[DFT-PBE] InGa₂AlSb₄ (space group R3m): computed VBM–CBM gap = 0.00 eV
[DFT-PBE] Fe₂VN₃(112̄0) surface (space group P3m1), 6.0 Å film: computed VBM–CBM gap = 0.00 eV
[DFT-PBE] boron nitride (space group P6̄m2), 2D slab, 1 layer: computed VBM–CBM gap = 4.68 eV; vs measured: BN (P-6m2): optical gap = 6.15 eV (nanostructure, 1 layer, 4 K, deep-UV reflectance contrast)
[HSE06@PBE] rhombohedral Bi2Se3 (space group R-3m), sheet, 2 layers: computed VBM–CBM gap = 0.84 eV; vs measured: Bi2Se3 (tetradymite-type, 2 quintuple layers, R-3m): optical gap = 0.8 eV (few layers, film, 2 layers, optical absorption)
[hybrid DFT (HSE06)] antifluorite lithium selenide(1 1 1) surface, 17.2 Å film: computed VBM–CBM gap = 4.03 eV
[DFT-PBE] stishovite (silica) (space group P4₂/mnm), (1 1 0) face, 15.0 Å film: computed VBM–CBM gap = 3.81 eV; vs measured: bulk SiO2 (P42/mnm): optical gap = 8.75 eV (single crystal, 290 K, optical absorption threshold)
[hybrid DFT (HSE06)] zirconium molybdate (space group P3̄m1): computed VBM–CBM gap = 4.55 eV
[DFT-PBE] WVN₂(101̄0) surface (space group P3̄m1), 7.3 Å film: computed VBM–CBM gap = 0.00 eV